Simulation summary

AgSO3 (P21/m) by MACE-MPA-0+D3(BJ) (machine-learned potential) → volume 13.0 Å^3/atom
rhombohedral silver orthoborate (Ag3BO3) (No. 167), biaxially strained by +1.5% in the (0001) plane by HSE06@PBE → calculated energy gap 2.10 eV
tetragonal TiFeCoPt (No. 99), uniaxial [110] strain of +3% by GGA-PBE → electronic density of states near the Fermi level (within about 0.2 eV) 0.905 states/eV per atom, mean Fermi speed 2.156 10⁵ m/s, spin polarization P close to the Fermi level -68.54 %, maximum atom-resolved spin moment 2.295 μ_B, E(ε) − E(0) 7.507 meV atom⁻¹, uniaxial stress (+ tensile, − compressive) 6.187 GPa
trigonal SnSi5C6 (No. 156), biaxially strained by -1.5% in the (10-10) plane by GFN1-xTB (tight binding) → calculated energy gap 1.82 eV
orthorhombic In2Ga2AlN5 (No. 44), biaxially strained by -1% in the (001) plane by GGA-PBEsol → volume 12.6 Å^3/atom
rhombohedral MgCdSnGeO6 (No. 146), biaxially strained by +3% in the (0001) plane by GW (G0W0@PBE) → calculated direct gap Eg,dir 2.787 eV
PtOS (P3m1) by r²SCAN → calculated energy gap 0.75 eV
Sn4SiGe5 (Imm2), +3% biaxial strain in the (001) plane, other dimensions held by rev-vdW-DF2 → electronic density of states near the Fermi level (within about 0.2 eV) 0.112 states/eV per atom
monoclinic Fe2CoPdNi4 (No. 12), uniaxial [010] strain of +0.75% by GGA-PBE → net magnetic moment μ 1.29 Bohr magnetons per atom
rhombohedral GaInNSb (No. 160) by rVV10 → ΔHf -0.06 eV/atom
PtCu (Pm-3m) by r²SCAN (remark: doubtful: it includes the strain energy of another functional's geometry) → ΔHf -0.12 eV/atom
rhombohedral Ge3SiO8 (No. 148) by r²SCAN → volume 8.3 Å^3/atom
tin(II) sulfide (SnS), sheet, in the SnSe lattice by GGA-PBEsol → ⟨dNN⟩ 2.548 angstrom, geometric thickness (center to center of the outermost atoms) 2.723 angstrom, mean S-site bond distance (CN = 5) 2.918 angstrom
trigonal HgCd3S3Se (No. 156) by optB88-vdW → stiffness matrix element C33 80.45 GPa, stiffness matrix element C44 11.48 GPa, νH 0.376, longitudinal sound velocity vl (polycrystalline) 3.586 km s⁻¹, isotropic aggregate VS 1.598 km s⁻¹, Debye temperature (elastic) 177.7 K
hexagonal Ga2TeSe (No. 187), uniaxial [11-20] strain of -0.8% by PBE+D3(BJ) → lattice parameter c 16.32 angstrom, theoretical density 5.288 g/cc, ⟨dNN⟩ 2.514 angstrom, shortest center-to-vertex distance in the Ga coordination polyhedron 2.438 angstrom, maximum first-shell Ga–neighbour separation r_max 2.640 angstrom, mean transverse strain ε_trans 0.189 %
Y2GeSiO7 (Cm), +1.5% biaxial strain in the (010) plane by MACE-MPA-0 (machine-learned potential) → E(ε) − E(0) 3.784 meV atom⁻¹, mean in-plane normal stress in the tension-positive convention 2.899 GPa
rhombohedral CsScCl4 (No. 166) by GGA-PBEsol → ΔHf -2.00 eV/atom
tetragonal HfZr2TiO8 (No. 82), biaxially strained by +1% in the (001) plane by GGA-PBEsol → E(ε) − E(0) 3.343 meV atom⁻¹, mean in-plane normal stress in the tension-positive convention 5.101 GPa
tetragonal Li2PbSn (No. 123), +3% uniaxial deformation along [110], cell otherwise fixed by GGA-PBE → uniaxial stress (+ tensile, − compressive) 1.744 GPa
orthorhombic Ni5AgSn2 (No. 38) by GGA-PBE (remark: doubtful: it includes the strain energy of another functional's geometry) → ΔHf -0.05 eV/atom
tetragonal CeCu2Ge2 (No. 139), +2.25% biaxial strain in (001), no Poisson relaxation by GGA-PBE → ⟨dNN⟩ 2.643 angstrom, shortest center-to-vertex distance in the Ce coordination polyhedron 3.267 angstrom, maximum first-shell Ce–neighbour separation r_max 3.325 angstrom
RuAg (P4/mmm) by r²SCAN (remark: doubtful) → ΔHf 0.62 eV/atom
cubic palladium (Pd) (No. 225) by MEAM (force field) → volume 14.7 Å^3/atom [observed: volume 14.71 Å³/atom (diffraction)]
B1 magnesium sulphide, +3% biaxial strain in (001), no Poisson relaxation by HSE06@PBE → calculated direct gap Eg,dir 4.217 eV